Computed values

We ran r2SCAN meta-GGA on cubic sodium silver titanium sulfide (NaAg3TiS4) (P-43m) (remark: without LO-TO splitting) and found that its maximum zone-center phonon frequency (no LO-TO splitting) is 382 cm^-1.
When monoclinic Mg3Zn3GeSe8 (C2/m) is calculated with r2SCAN-L, the calculated energy gap is 0.00 eV.
When monoclinic HfSn2Se5Te (Cm) (constrained to the HfPt2Se5Te lattice) is calculated with DFT-LDA, the density of states within about 0.2 eV of the Fermi energy is 0.169 states/eV per atom.
When MgSe (P42/mnm) is calculated with DFT (PBEsol), the volume is 27.3 A^3/atom.
When tetragonal Hf-Zn-In compound Hf3Zn2In (P4/mmm) is calculated with PET-OMat-S (machine-learned potential), the elastic stiffness coefficient c44 is 66.26 GPa, the Poisson's ratio from the Hill-averaged bulk and shear moduli is 0.319, the polycrystalline longitudinal sound velocity is 3.758 km s⁻¹, the polycrystalline transverse sound velocity is 1.937 km s⁻¹ and the elastic-constant Debye temperature TD is 240.8 K.
When tetragonal Ca-Ti-Ni compound CaTiNi2 (P4/mmm) is calculated with MACE-MPA-0 (machine-learned potential), the elastic stiffness coefficient c44 is 28.03 GPa, the Poisson's ratio from the Hill-averaged bulk and shear moduli is 0.308, the polycrystalline longitudinal sound velocity is 5.021 km s⁻¹, the polycrystalline transverse sound velocity is 2.642 km s⁻¹ and the elastic-constant Debye temperature TD is 343.4 K.
We ran optB88-vdW on trigonal ZrHf2S3Se3 (P3m1) and found that its hole conductivity effective mass (directional harmonic mean) is 0.309 m_0.
We ran SCAN on cubic Mn-Fe-Sn compound Mn2FeSn (F-43m) and found that its magnetic moment is 2.34 μ_B/atom. When Mn2FeSn (alloy, P63/mmc) is measured, the saturation moment per atom is 1.045 μB (5 K, neutron powder diffraction).
When tetragonal titanium zirconium nitride (Ti4ZrN4) (I4/m) (-3% biaxial strain parallel to (001)) is calculated with GFN1-xTB (tight binding), the softest optical mode frequency at q = 0 (negative if unstable) is 210.6 cm^-1.
We ran DFT (PBEsol) on cubic tantalum iridium germanide (TaIrGe) (F-43m) (-2% biaxial strain parallel to (110)) (remark: without LO-TO splitting) and found that its maximum zone-center phonon frequency (no LO-TO splitting) is 225 cm^-1.
We ran HSE06 hybrid DFT on Sc2N (P63mc) (+3.6% biaxial strain in the (11-20) plane, other dimensions held) (remark: without LO-TO splitting) and found that its maximum zone-center phonon frequency (no LO-TO splitting) is 440 cm^-1.
When Y2Zn2NiPtGe4 (C222) is calculated with HSE06 hybrid DFT, the density of states within about 0.4 eV of the Fermi energy is 0.179 states/eV per atom, the highest phonon frequency at q = 0 for the cell used in the calculation is 284.8 cm^-1 and the energy relative to the composition-weighted average of YZnNiGe2 and YZnPtGe2 in their I-4m2 forms is -5.387 meV atom⁻¹.